First-principles data

With PET-OMAD-S (machine-learned potential), we obtain for CaYIrRh₃ (#160) a Hill-averaged shear modulus GH of 67.60 GPa, an E_VRH of 177.7 GPa, a highest Γ-point phonon frequency of the simulation cell of 262.4 cm^-1, a mixing enthalpy with respect to F4̄3m CaYIr₄ and F4̄3m CaYRh₄ of -0.965 meV per atom, a Hill-averaged Poisson ratio of 0.314 and a longitudinal acoustic velocity (polycrystalline average) of 4.961 km/s.
With DFT-HSE06, we obtain for InGa₄AsP₄ (#160) a computed band gap Eg of 1.67 eV.
With DD-RSH-CAM, we obtain for 2H-tin(IV) sulfide (#164) a computed minimum vertical band gap of 2.989 eV. In the lab, it shows a smallest direct gap of 2.88 eV (optical measurement).
With HSE06+D3, we obtain for CuC₂NH₂Br (#2) a volume of 13.9 Å³/atom. Measurements on it find a volume of 13.89 Å³/atom (120 K, diffraction).
Calculations on delta′-niobium mononitride (+0.8% axial strain in the [0001] direction) with SevenNet-l3i5 (machine-learned potential) yield a volume of 11.0 Å³/atom. In experiments on unstrained NbN (P63/mmc), the volume is 10.55 Å³/atom (diffraction).
With r2SCANh, we obtain for MgZrO₃ (magnesium zirconium trioxide) (#161) a computed band gap Eg of 6.28 eV.
Calculations on Au2CuSbSe4 (I-42m) with BEEF-vdW yield an electronic DOS in a window of about ±0.4 eV centered on the Fermi energy of 0.565 states/eV per atom.
Calculations on CsYLuF₇ (#38) with PET-MAD-S 1.6+D3(BJ) (machine-learned potential) yield a formation energy per atom of -4.22 eV atom⁻¹.
Calculations on Sr₃PbTe₄ (#123) with TM yield a volume of 36.1 Å³/atom.
Calculations on CaLaSe₂ (#123) with DFT-r2SCAN yield a lowest optical phonon frequency at Γ (imaginary shown as negative) of 82.61 cm^-1.
Calculations on reidite-type hafnium orthosilicate with PBEsol+U yield a computed band gap Eg of 4.79 eV. Measurements on HfSiO4 (amorphous) find a band gap of 6.0 eV.
Calculations on Be2Mg2STe3 (Pmm2) with DFT-PBEsol yield a computed band gap Eg of 1.48 eV.